Q: What does GGA-PBE give for LaRuSi3 [No. 107]?
A: The theoretical band gap is 0.0 eV.
When it is measured, the band gap is 0 eV (a metal, no gap).

Q: What does r2SCAN meta-GGA give for CuHAsO4 [Pc]?
A: The theoretical band gap is 1.4 eV.